Crystal; Space group; System; Theory; Remark; Result; measured
orthorhombic AgTeS₂; Pmn2₁; under biaxial strain of +1% in the (010) plane; DFT-HSE06; -; "N(E) within ~0.2 eV of EF 0.119 states/eV per atom; strain energy per atom 0.675 meV per atom; mean in-plane normal stress in the tension-positive convention 0.403 GPa"; -
tetragonal Ba₂CoCuN; P4/mmm; lattice parameters set to Ba₂CoAuN values; DFT-PBEsol; -; "N(E) within ~0.2 eV of EF 0.472 states/eV per atom; modulus of rigidity (Hill average) 29.59 GPa; Young's modulus E in the Hill approximation 75.91 GPa; C11 101.5 GPa; C12 23.27 GPa; C13 16.77 GPa"; -
tetragonal ordered Au₃In₀.₅Al₀.₅; P4/mmm; -; DFT-PBEsol; -; N(E) within ~0.2 eV of EF 0.321 states/eV per atom; -
Au3In2; P-3m1; -; DFT-HSE06; -; N(E) within ~0.2 eV of EF 0.221 states/eV per atom; -
KNi2S2; I4/mmm; -; r2SCAN+rVV10; -; N(E) within ~0.2 eV of EF 1.103 states/eV per atom; -
orthorhombic CrFeH; Pmma; under biaxial strain of +1.5% in the (100) plane; DFT-r2SCAN; -; "N(E) within ~0.2 eV of EF 0.745 states/eV per atom; mean in-plane normal stress in the tension-positive convention 8.481 GPa"; -
tetragonal TiNbSn₂As₂; P4mm; biaxially strained by +4.5% in the (001) plane, cell otherwise fixed; DFT-PBEsol; -; "N(E) within ~0.2 eV of EF 0.430 states/eV per atom; strain energy per atom 61.88 meV per atom; mean in-plane normal stress in the tension-positive convention 10.04 GPa"; -
tetragonal W₅Mo₄; I4/mmm; +4.5% strain along [110], no Poisson relaxation; DFT-r2SCAN; -; "N(E) within ~0.2 eV of EF 0.474 states/eV per atom; strain energy per atom 44.15 meV per atom; longitudinal stress in uniaxial tension (+) or compression (−) 19.05 GPa"; -
cubic TiRhCoGa; F4̄3m; -; EV93; not the ground state; "N(E) within ~0.2 eV of EF 0.396 states/eV per atom; ⟨vF⟩ 3.166 10⁵ m/s; near-EF spin polarization 91.03 %; largest on-site spin moment 0.983 Bohr magnetons"; -
orthorhombic LiGa₃; Cmmm; lattice parameters set to ZnGa₃ values; AM05; -; "N(E) within ~0.2 eV of EF 0.337 states/eV per atom; ⟨vF⟩ 11.61 10⁵ m/s"; -
tetragonal NpFe₂Si₂; I4/mmm; biaxially strained by +4.5% in the (001) plane, cell otherwise fixed; PBEsol+SOC; doubtful; "N(E) within ~0.2 eV of EF 1.845 states/eV per atom; largest on-site spin moment 0.032 Bohr magnetons"; -
rhombohedral Ti₃CrTe₆; R3̄; -; AM05; -; "N(E) within ~0.2 eV of EF 0.714 states/eV per atom; near-EF spin polarization -4.86 %; largest on-site spin moment 3.272 Bohr magnetons"; -
Sc5Ag4In; P4/mmm; +1.5% biaxial strain in the (001) plane; vdW-DF3-opt1; -; "N(E) within ~0.2 eV of EF 0.869 states/eV per atom; strain energy per atom 2.538 meV per atom; mean in-plane normal stress in the tension-positive convention 1.523 GPa"; -
trigonal Mn₂Rh₃Sb; P3̄m1; under biaxial strain of -1.5% in the (0001) plane; AM05; -; "N(E) within ~0.2 eV of EF 0.594 states/eV per atom; near-EF spin polarization -6.08 %; largest on-site spin moment 3.666 Bohr magnetons"; -
tetragonal La₂Ru₂SnSi; P4mm; -; revTPSS; -; N(E) within ~0.2 eV of EF 0.821 states/eV per atom; -
trigonal HfVS₃Te; P3m1; -; rev-vdW-DF2; -; "N(E) within ~0.2 eV of EF 0.439 states/eV per atom; near-EF spin polarization 64.60 %; largest on-site spin moment 1.131 Bohr magnetons"; -
Ti2Nb2WRu3; P4mm; -; rev-vdW-DF2; -; N(E) within ~0.2 eV of EF 0.570 states/eV per atom; -
monoclinic MnCoPd₂Ni₂; P2/m; under uniaxial strain of -0.75% in the [010] direction; DFT-r2SCAN; -; "N(E) within ~0.2 eV of EF 0.627 states/eV per atom; near-EF spin polarization -52.02 %; largest on-site spin moment 3.733 Bohr magnetons; strain energy per atom 0.325 meV per atom; longitudinal stress in uniaxial tension (+) or compression (−) -1.228 GPa"; -
orthorhombic Y₄SiGeSe₂; Cmmm; -; MGGAC; -; N(E) within ~0.2 eV of EF 0.167 states/eV per atom; -
La2Ru4GeSb3; P-4m2; -; mBEEF; doubtful; N(E) within ~0.2 eV of EF 0.709 states/eV per atom; -
orthorhombic Ta₂Ir₅Mn; Amm2; -; DFT-PBEsol; -; "N(E) within ~0.2 eV of EF 0.579 states/eV per atom; near-EF spin polarization -24.04 %; largest on-site spin moment 2.221 Bohr magnetons"; -
PdSi; P63/mmc; at 3 GPa; revTPSS; -; "N(E) within ~0.2 eV of EF 0.372 states/eV per atom; ⟨vF⟩ 8.399 10⁵ m/s; enthalpy difference with respect to the Pnma structure 207.2 meV per atom"; -
tetragonal Ag₅Cu₃; I4mm; under uniaxial strain of -2% in the [100] direction; r2SCAN+SOC; -; N(E) within ~0.2 eV of EF 0.249 states/eV per atom; -
tetragonal RhPt₅; P4/mmm; under biaxial strain of +3% in the (001) plane; AM05; -; N(E) within ~0.2 eV of EF 1.870 states/eV per atom; -
Fe7Pt; Cmmm; +2% biaxial strain in the (010) plane, other dimensions held; DFT-PBEsol; -; "N(E) within ~0.2 eV of EF 0.981 states/eV per atom; near-EF spin polarization 4.02 %; largest on-site spin moment 2.661 Bohr magnetons; mean in-plane normal stress in the tension-positive convention 8.592 GPa"; -
monoclinic Ga₄AlN₃As₂; Cm; -; HLE17; -; N(E) within ~0.2 eV of EF 0.035 states/eV per atom; -
hexagonal RuMo₅Cu₂; P6̄m2; -; DFT-HSE06; -; N(E) within ~0.2 eV of EF 0.684 states/eV per atom; -
orthorhombic ScSi₂; Cmcm; strained +4.5% in shear between [010] and [100]; DFT-r2SCAN; -; "N(E) within ~0.2 eV of EF 0.359 states/eV per atom; strain energy per atom 8.861 meV per atom; σ_shear 3.709 GPa"; -
L12 Fe3Ga; Pm-3m; +1.5% uniaxial strain along [111]; DFT-PBEsol; -; "N(E) within ~0.2 eV of EF 0.554 states/eV per atom; ⟨vF⟩ 2.658 10⁵ m/s; near-EF spin polarization -9.76 %; largest on-site spin moment 2.321 Bohr magnetons; strain energy per atom 2.356 meV per atom; longitudinal stress in uniaxial tension (+) or compression (−) 4.690 GPa"; unstrained Fe3Ga (Fm-3m): ordered moment 2.5 μB (for Fe)
Ti2NbTe4; C2/m; +2.25% biaxial strain in the (001) plane; TM; -; "N(E) within ~0.2 eV of EF 0.735 states/eV per atom; near-EF spin polarization 5.37 %; largest on-site spin moment 0.547 Bohr magnetons"; -
tetragonal Ta₂MnRu; P4/mmm; -; SOGGA; -; "N(E) within ~0.2 eV of EF 0.871 states/eV per atom; ⟨vF⟩ 2.978 10⁵ m/s; near-EF spin polarization 18.12 %; largest on-site spin moment 0.128 Bohr magnetons"; -
tetragonal MnCu₄Cd₅; P4/mmm; -; rSCAN; -; "N(E) within ~0.2 eV of EF 0.298 states/eV per atom; largest on-site spin moment 3.975 Bohr magnetons"; -